Calculated properties

In2IrBa (Cmcm) by DFT (PBEsol) -> volume per atom 25.0 Å³/atom; vs measured: volume 25.71 Å³/atom (diffraction)
Nb2TiSi3Ge3 (C2) by DFT (r2SCAN) -> theoretical band gap 0.00 eV
NiHf2Si2(1 0 0) slab (P4/mbm), 6.1 Å thick layer by hybrid DFT (HSE06) -> theoretical band gap 0.17 eV
Ga2Mn2Se5 (P-3m1), two-dimensional (2D) nanosheet, 1-layer by DFT (LDA) (remark: not the ground state; doubtful) -> near-EF spin polarization -4.75 %
AgRb2Cl7(0 1 0) slab (C2/m), 10.3 Å thick layer by hybrid DFT (HSE06) -> theoretical band gap 1.67 eV
NiTeO2 (R-3m), N substituting for O, 1 in 16 by DFT (r2SCAN) -> DOS near EF (about ±0.4 eV) 0.280 states/eV per atom, near-EF spin polarization -22.47 %, maximum local spin moment 1.635 Bohr magnetons
In9Mg2Sr (P4/mmm), Mg(In)^{0} center (site 4 of 4), 24-atom supercell, elemental reference states by hybrid DFT (HSE06) (remark: doubtful: it includes the strain energy of another functional's geometry) -> formation enthalpy -0.07 eV
In6As5P (P31m) by PET-OMat-S+D3(BJ) (machine-learned potential) -> Hill-averaged shear modulus GH 25.70 GPa, E_Hill 66.58 GPa, largest normal-mode wavenumber at the simulation cell's Brillouin-zone center 303.9 cm^-1, E_mix (ref. InP and InAs, both P63mc) 2.073 meV atom⁻¹, νH 0.295, empirically predicted hardness HV 3.881 GPa
Pd2NiAg3Sn2 (Pm), Li substituting for Pd (site 2 of 2), 1 in 8 by DFT (PBEsol) -> DOS near EF (about ±0.4 eV) 0.458 states/eV per atom
ordered CuS0.5Te0.5 (I-42d), S(Cu)^{0} center, 32-atom supercell, elemental reference states by DFT (r2SCAN) -> formation enthalpy 1.17 eV
In3CuRh2La3(10-10) slab (P-62m), 13.0 Å thick layer by vdW-DF2 (remark: doubtful: it includes the strain energy of another functional's geometry) -> surface energy 0.78 J m⁻²
AlCu2BS4(1 0 0) slab (I-4), 5.1 Å thick layer by DFT (r2SCAN) (remark: doubtful: the cells may differ in a second way, such as a distortion that only some of them made, so their differences needn't come from the stated change) -> electron affinity (EA) 4.11 eV
TiZrN (Pmn21) by DFT (PBEsol) -> DOS near EF (about ±0.4 eV) 0.550 states/eV per atom
Nb4SiC2 (Cmcm), V(Nb)^{0} center (4-fold site), periodic cell with 42 atoms by r2SCAN+SOC -> DOS near EF (about ±0.4 eV) 0.376 states/eV per atom
CuLaMg(10-10) slab (P-62m), 19.8 Å thick layer by DFT (r2SCAN) -> theoretical band gap 0.00 eV
ordered Mg0.2Hg0.4Zn0.4Te (Imm2) by DFT (PBEsol) -> volume per atom 31.5 Å³/atom
Mo2W3Ta (P4/mmm) by DFT (PBEsol) -> C33 507.5 GPa, C44 122.3 GPa, νH 0.293, polycrystalline longitudinal sound velocity 5.420 km/s, polycrystalline transverse sound velocity 2.931 km/s, Debye temperature (elastic) 387.8 K
ordered Ba0.5Sr0.5NiO3 (P-6m2) by PET-OMAD-S (machine-learned potential) -> volume per atom 12.4 Å³/atom
RuCs2Cl2Br4 (I4/mmm), V(Ru)^{0} center, 36-atom supercell, elemental reference states by hybrid DFT (HSE06) (remark: doubtful: it includes the strain energy of another functional's geometry) -> formation enthalpy 5.06 eV
Cr3Nb2Si (P63/mmc) by DFT (PBEsol) -> DOS near EF (about ±0.4 eV) 0.611 states/eV per atom, Hill-averaged shear modulus GH 123.7 GPa, E_Hill 316.9 GPa, C11 403.9 GPa, C12 170.5 GPa, C13 148.1 GPa
SnRbCl2I(1 1 0) slab (P21/m), 9.2 Å thick layer by DFT (LDA) -> electron affinity (EA) 3.17 eV
Ge2Sb4SeTe7 (Pm) by HISS+SOC -> theoretical ε(lowest unoccupied) − ε(highest occupied) 0.000 eV
Al4CuZnO8 (F-43m) by sX-LDA -> net magnetization 0.07 μB/atom
VCa3N3 (Cmcm), Cd(V) center, 1-in-4 replacement by DFT (LDA) -> total spin magnetic moment of the cell 1 Bohr magnetons, maximum local spin moment 0.543 Bohr magnetons
Zn4ScLa3 (P4/mmm), Zr(Sc) center, 1-in-4 replacement by DFT (LDA) (remark: doubtful: it includes the strain energy of another functional's geometry) -> energy of substitution 0.35 eV
Sn2GaSb(1 1 0) slab (I-42d), 11.2 Å thick layer by optB88-vdW -> vacuum work function 4.27 eV
Sn4CuTi (P4/mcc), Zr(Ti) center, 1-in-4 replacement by DFT (r2SCAN) -> energy of substitution 0.00 eV
Fe5Si3 (P63/mcm), Pd substituting for Si, 16.7% Pd by HSEsol -> DOS near EF (about ±0.4 eV) 0.311 states/eV per atom, near-EF spin polarization -40.97 %, total spin magnetic moment of the cell 25.13 Bohr magnetons, maximum local spin moment 3.025 Bohr magnetons
ZnPt4Sc5(1 0 1) slab (P4/mmm), 13.0 Å thick layer by DFT (r2SCAN) -> mean nearest-neighbor separation 2.743 Å, height difference between the highest and lowest nuclei in the film 12.08 Å, closest atom–atom distance 2.640 Å
GdHg, (110) film, about 13 Å thick, with Lu for the outermost Gd by hybrid DFT (HSE06) -> net magnetization 2.35 μB/atom
IrNb, (001)-oriented film, thickness of about 10 Å, with substitution of the outermost Nb by Hf by rMS-RPBEl -> DOS near EF (about ±0.2 eV) 0.700 states/eV per atom
BaScAu (P4/nmm), (100) surface, 7.2 Å film by DFT (PBEsol) -> vacuum work function 2.67 eV